First-principles data

V6PN2 (space group P-31m, No. 162), +2.25% shear strain between [11-20] and [1-100]; PBEsol; mean distance to the nearest neighbour 2.004 Å; shortest distance from N to its first shell of neighbours 1.976 Å; longest distance from N to its first shell of neighbours 1.981 Å
body-centered cubic potassium; PBEsol (remark: doubtful); mean distance to the nearest neighbour 4.510 Å; lattice constant a 5.208 Å; mean distance from the K site to its 8 nearest neighbours 4.510 Å [expt.: a = 5.328 Å (diffraction)]
CeLaTe6, sheet, +0.5% biaxial strain in its plane; PBEsol; mean distance to the nearest neighbour 3.156 Å; height between the outermost atoms 9.143 Å; shortest distance from La to its first shell of neighbours 3.237 Å; longest distance from La to its first shell of neighbours 3.351 Å
Ta2ZrC3 (space group Immm), on the lattice of Ta2TiC3; r²SCAN; mean distance to the nearest neighbour 2.194 Å; mean distance from the Zr site to its 6 nearest neighbours 2.238 Å
GeSb2STe3, free-standing 2D crystal, -0.8% uniaxial strain along a shortest lattice vector; PBEsol; mean distance to the nearest neighbour 2.869 Å; height between the outermost atoms 10.47 Å; shortest distance from Ge to its first shell of neighbours 2.769 Å; longest distance from Ge to its first shell of neighbours 2.778 Å; transverse strain in the plane 0.186 %
Ge2PdNiSi4 (space group Pm, No. 6), on the lattice of Pt2PdNiSi4; PBE; mean distance to the nearest neighbour 2.344 Å; mean distance from the Ge site to its 10 nearest neighbours 2.767 Å
Nb6C5 (space group C2/m, No. 12), on the lattice of Mo6C5; PBE; mean distance to the nearest neighbour 2.124 Å; mean distance from the Nb site to its 5 nearest neighbours 2.171 Å
SnVS4, free-standing 2D crystal; PBEsol; mean distance to the nearest neighbour 2.395 Å; height between the outermost atoms 2.865 Å; lattice constant a 3.403 Å; lattice constant b 6.223 Å; mean distance from the Sn site to its 6 nearest neighbours 2.559 Å